Task: estimate the LDA result for AlPd₇Ge₂ [I4/mmm, tetragonal] (remark: doubtful: it includes the strain energy of another functional's geometry).
Answer: formation enthalpy -0.5 eV atom⁻¹

Q: What does HSE06 give for the (11-20) surface of Hf3ZrC2Sn2 [P3m1] (8.3 Å film)?
A: The calculated band gap is 0.0 eV.

Q: What does PBEsol give for a Sn₂RuLa₅(010) slab [Pbam, orthorhombic] (12.5 Å thick)?
A: The E_vac − EF is 2.9 eV.

Q: What does HISS give for a CaRbBrI₂(010) slab [P2₁/m, monoclinic] (4.6 Å thick)?
A: The calculated minimum direct energy gap is 5.451 eV.

Task: estimate the mBEEF result for Hg₆SeSTe₄ [Cm, monoclinic].
Answer: Hg₃SeTe₂–Hg₃STe₂ mixing energy (Cm endmembers as reference) 0.480 meV atom⁻¹

Q: What does optPBE-vdW give for a lead substitutional on silver in AgRb₂Br₃ [Pnma, orthorhombic] (1 out of 8)?
A: The M_tot per cell is 1 μ_B and the maximum spin magnetic moment on a single atom is 0.300 μ_B.

Q: What does r2SCAN give for LuLa₇Si₈O₂₈ [P1, triclinic]?
A: The average distance from La to its 7 nearest neighbors is 2.500 Å.

Task: estimate the SevenNet-l3i5 (machine-learned potential) result for a Sn₃TiSr(11-20) slab [P6₃/mmc, hexagonal] (13.8 Å thick).
Answer: E_surf 0.7 J/m^2

Q: What does r2SCAN+rVV10 give for CoZr₂ [I4/mcm, tetragonal]?
A: The volume per atom is 18 Å³ per atom.
Measurements on it find a volume of 18.62 Å³/atom (diffraction).

Q: What does SevenNet-l3i5 (machine-learned potential) give for an aluminum substitutional on zinc (3-fold site) in Zn₅Y₂Si [P2₁/m, monoclinic] (1 out of 20)?
A: The substitution energy is -0.1 eV.

Task: estimate the PET-OMat-S (machine-learned potential) result for a Zn₃Sc₄Si(10-10) slab [R-3m, rhombohedral] (4.0 Å thick).
Answer: E_surf 1.3 J/m^2

Q: What does r2SCAN give for the (100) surface of SrY4Se5 [C2/m] (11.8 Å film)?
A: The avg. NN distance rNN is 2.835 Å, the height difference between the highest and lowest nuclei in the film is 12.03 Å and the smallest interatomic separation is 2.730 Å.

Task: estimate the PBEsol result for an YCa₄Se₅(100) slab [I4/mmm, tetragonal] (8.2 Å thick).
Answer: D(E) averaged from about 0.2 eV below to about 0.2 eV above EF 0.259 states/eV per atom

Q: What does PBEsol+DMFT give for MnTiLaB₂ [F222, orthorhombic]?
A: The largest paramagnetic-state d-shell local moment at long times is 1.134 μ_B, the maximum instantaneous local moment of a d shell is 2.244 μ_B and the quasiparticle mass enhancement is 1.810.

Q: What does BEEF-vdW give for a neutral B interstitial in Hf5Ru6Sn [Immm] (24-atom cell)?
A: The D(E) averaged from about 0.4 eV below to about 0.4 eV above EF is 0.343 states/eV per atom.

Q: What does HISS+SOC give for an isolated sheet of MoSSe [Pnnm, orthorhombic] (2-layer slab)?
A: The calculated minimum direct energy gap is 2.037 eV and the harmonic mean of the directional hole effective masses is 1.256 m_0.